[GLLB-SC] Li2TaNbO6 [R3, rhombohedral]: calculated bandgap energy = 6.76 eV
[PBEsol] α-zirconium(10-10) surface, 13.8 Å slab: DOS near E_F (about ±0.2 eV) = 1.274 states/eV per atom
[vdW-DF-cx] PbSnSSe [R3m] (remark: doubtful: it includes the strain energy of another functional's geometry): enthalpy of formation = -0.62 eV per atom
[r2SCAN] CdZn5 [P-6m2]: cell parameter a = 2.842 Å, c lattice constant = 13.34 Å
[RPBE] B2 nickel monoaluminide(110) surface, 12.2 Å slab: calculated bandgap energy = 0.00 eV; vs expt.: bulk NiAl (CsCl structure, Pm-3m): band gap = 0 eV (metallic, no gap)
[HSE06@PBE] InAlO3 [R3m, rhombohedral]: calculated bandgap energy = 3.86 eV
[r2SCAN] simple cubic germanium: volume per atom = 19.1 Å^3/atom; vs expt.: Ge (Fd-3m): volume = 22.64 Å³/atom (298 K, diffraction)
[PET-OMAD-S (machine-learned potential)] NbTi3Si4 [Pmmm, orthorhombic], neutral titanium on the silicon site (site 1 of 2), pure-element reservoirs, 32-atom supercell: formation energy E_f = 0.25 eV
[PBE] InGa3N4 [Amm2, orthorhombic], neutral indium vacancy, -0.5% biaxial strain in the (010) plane (cubic {110}), 32-atom supercell: average outward movement of the atoms coordinating the defect site = 0.051 Å, maximum host-atom displacement = 0.118 Å
[PBEsol] TiZrN2 [P4/mmm, tetragonal], neutral titanium vacancy, 32 atoms/cell: DOS near E_F (about ±0.4 eV) = 0.397 states/eV per atom
[PBE] LiAg2, thin film exposing the (001) face, film thickness ca. 14 Å, {0001} surface in the underlying hexagonal setting, Cu substitution at the outermost Ag positions: E_vac − E_F = 3.47 eV
[PBEsol] nickel (Ni), (111) surface, 5.9 Å slab: DOS near E_F (about ±0.2 eV) = 1.793 states/eV per atom, spin polarisation near the Fermi level = -82.71 %, maximum atom-resolved spin moment = 0.737 μB
[PBE] zirconium titanate (ZrTiO4) [Pmn2_1, orthorhombic], (100) surface, 3.9 Å slab: electron affinity (EA) = 3.35 eV
[SCAN] GeSb2Se2Te2 [R3m], sheet, 1 layer (remark: doubtful): VBM depth below vacuum = 5.91 eV
[revPBE] Li [Fm-3m], (001) surface, 10.8 Å film: surface formation energy = 0.44 J m-2
[BLYP] rocksalt zirconium(III) nitride(001) surface [Fm-3m, cubic], 13.7 Å slab: DOS near E_F (about ±0.2 eV) = 0.315 states/eV per atom
[LDA] SiGeN2O [P2_1, monoclinic]: mean Si–neighbor distance (4 nearest neighbors) = 1.696 Å, mean Ge–neighbor distance (4 nearest neighbors) = 1.798 Å
[PBEsol] Ni4AuCuSn2 [R-3m, rhombohedral], lithium replacing nickel (next to 3 Au, 1 Cu, 6 Ni and 4 Sn), 1 of 16 replaced: DOS near E_F (about ±0.4 eV) = 0.508 states/eV per atom
[PBEsol] Ta2NbC3 [C2/m, monoclinic]: cell parameter a = 5.439 Å, b = 9.433 Å, c lattice constant = 3.141 Å
[PBE+D3(BJ)] Sn2PtSe6 [P-3m1], Al substituting for Sn, 1 in 8 (remark: doubtful): substitution energy E_sub = -0.98 eV
[r2SCAN] ZrTi2N3 [P-3m1, trigonal], neutral zirconium on the titanium site, pure-element reservoirs, 24-atom supercell: formation energy E_f = 0.23 eV
[WC] wurtzite cadmium(II) selenide(10-10) surface [P6_3mc, hexagonal], 11.4 Å slab: VBM depth below vacuum = 5.70 eV; vs expt.: CdSe (wurtzite, P63mc): ionisation energy = 6.62 eV (photothreshold)
[PBEsol] B20 NiSi [P213]: DOS near E_F (about ±0.2 eV) = 0.334 states/eV per atom
[PBE] W4Se5S3 [Cm, monoclinic], bismuth replacing sulfur (site 1 of 3), 1 of 6 replaced (remark: doubtful: the moment doesn't fit the electron count, so bands are partly filled on this k-mesh): net spin magnetic moment per cell = 0.749 μB, maximum atom-resolved spin moment = 0.243 μB
[r2SCAN] strontium boride (SrB6) [Pm-3m, cubic], (110) surface, 14.8 Å slab: E_vac − E_F = 4.87 eV; vs expt.: SrB6 (Pm-3m): work function = 2.67 eV (Richardson constant 0.14 A/cm2K2)
[PBE+rVV10L] VWSi4(010) surface [Cmmm, orthorhombic], 15.6 Å slab: DOS near E_F (about ±0.2 eV) = 0.535 states/eV per atom
[PBEsol] Cs4PdNiSb4(010) surface [C2/m, monoclinic], 15.1 Å slab (remark: doubtful: the cells may differ in a second way, such as a distortion that only some of them made, so their differences needn't come from the stated change): electron affinity (EA) = 2.21 eV
[PBE] palladium monosilicide (PdSi) [P4/nmm, tetragonal], (001) surface, 10.1 Å slab: surface formation energy = 0.95 J m-2
[LDA] Li7ZnSi4 [R3m, rhombohedral], near configuration (remark: doubtful: it includes the strain energy of another functional's geometry): pair interaction energy E_int (negative values indicate attraction) = -0.008 eV
[RPBE] stishovite (SiO2) [P42/mnm], (100) surface, 10.5 Å film: surface formation energy = 0.89 J m-2; vs expt.: SiO2 (amorphous): mean surface energy = 0.27 J/m² (surface enthalpy)
[r2SCAN] Y3Sc4N7 [R3m], Hf substituting for Y (site 1 of 3), 16.7% Hf: cell parameter a = 3.282 Å, c lattice constant = 56.39 Å, average nearest-neighbor distance at the 6-coordinate dopant site = 2.259 Å, ΔV_atom/V_atom = -1.902 %
[PBE] W3Mo2 [I4/mmm], (110) surface, 8.9 Å film (remark: doubtful): DOS near E_F (about ±0.2 eV) = 0.826 states/eV per atom